Simulation summary

* Pd2Ga (P-62m, no. 189): PBEsol enthalpy of formation -0.61 eV per atom; vs experiment: Pd2Ga (Pnma): formation enthalpy = -193.2 kJ/mol (powder, direct synthesis calorimetry)
* HgZnTe2 (R-3m, no. 166): PBEsol volumetric mass density 8.719 g cm⁻³, average nearest-neighbor distance ⟨dNN⟩ 2.872 Å, lattice constant a 4.111 Å, c-axis length 20.34 Å, ⟨dNN⟩ (Hg site, 6-fold coordination) 3.017 Å
* WGe2 (tungsten digermanide) (I4/mmm, no. 139), +1% (100) biaxial strain, out-of-plane dimension fixed: CHGNet 0.3.0 (machine-learned potential) energy difference ΔE with respect to the unstrained lattice 4.293 meV atom⁻¹, average in-plane stress (σxx + σyy)/2 (tensile > 0) 3.835 GPa
* FeAlNAs (P3m1, no. 156): HSE06 (remark: not the ground state) total magnetic moment per atom 1.11 μB per atom
* MgCd7Se3Te5 (Cm, no. 8), under uniaxial strain of -0.5% in the [010] direction: PBE volume per atom 33.4 Å^3/atom
* In5GaN6 (Cm, no. 8): HSE06 calculated band gap Eg 0.64 eV
* ScGaO3 (P63/mmc), +2% biaxial strain in the (0001) plane: PBE CBM effective mass 0.36 m₀
* CrTi2TaC4 (Cmmm, no. 65), under uniaxial strain of -1% in the [001] direction: MACE-MPA-0 (machine-learned potential) volume per atom 9.8 Å^3/atom
* Na4Br3Cl (Pm-3m, no. 221): HSE06 calculated lowest direct bandgap 5.509 eV
* IF3 (iodine(III) fluoride) (Cmc21, no. 36), +1.5% shear, axes [001] and [010]: rev-vdW-DF2 CBM effective mass 2.96 m₀
* NaAuBr2 (R-3m, no. 166), at 0.5 GPa: HSE06@PBE calculated lowest direct bandgap 2.029 eV
* Fe3Pt2Ni5 (C2/m, no. 12): LDA (remark: doubtful: it includes the strain energy of another functional's geometry) enthalpy of formation 0.01 eV per atom
* Bi (Im-3m): PBE+D3(BJ) calculated band gap Eg 0.00 eV; vs experiment: Bi (phase not stated): band gap = 0.8 eV (monolayer, planar honeycomb bonded to SiC(0001), topologically nontrivial gap)
* GeSi2C2Sn (Imm2, no. 44): r²SCAN largest C–ligand distance in the first coordination shell 2.028 Å
* Pb3SnO4 (Pm), +1% biaxial strain in the (001) plane: LDA energy difference ΔE with respect to the unstrained lattice 1.328 meV atom⁻¹, average in-plane stress (σxx + σyy)/2 (tensile > 0) 1.202 GPa
* AlInN2 (Cm, no. 8), -0.75% (001) biaxial strain: PBEsol (remark: without LO-TO splitting) highest phonon wavenumber at q = 0 (without LO–TO splitting) 701 cm⁻¹
* In2Ga2As3Bi (P3m1, no. 156): GFN1-xTB (tight binding) (remark: without LO-TO splitting) highest phonon wavenumber at q = 0 (without LO–TO splitting) 230 cm⁻¹
* BaCoCrF7 (C2/c): PBE+U volume per atom 14.3 Å^3/atom
* Sc2S2Se (I-4m2, no. 119), at 1.5 GPa: PBE0 calculated lowest direct bandgap 2.009 eV
* LaLuAl2O6 (Imm2, no. 44), -0.5% (100) biaxial strain: PBEsol volume per atom 10.3 Å^3/atom
* hcp gold (P63/mmc, no. 194): EAM (force field) K0 166 GPa; vs experiment: Au (cubic, Fm-3m): bulk modulus = 171.7 GPa (298 K, adiabatic)
* Ga3PAs2 (Cm, no. 8): PET-OMat-S (machine-learned potential) volume per atom 22.8 Å^3/atom
* fluorite-type lutetium dihydride (Fm-3m, no. 225), +1.5% (110) biaxial strain: vdW-DF-cx electronic DOS in a window of about ±0.2 eV centered on the Fermi energy 0.195 states/eV per atom, average vF 7.168 10⁵ m/s, energy difference ΔE with respect to the unstrained lattice 3.078 meV atom⁻¹, average in-plane stress (σxx + σyy)/2 (tensile > 0) 3.116 GPa
* TaVSe5 (Cmmm): LDA (remark: doubtful: it includes the strain energy of another functional's geometry) enthalpy of formation -0.10 eV per atom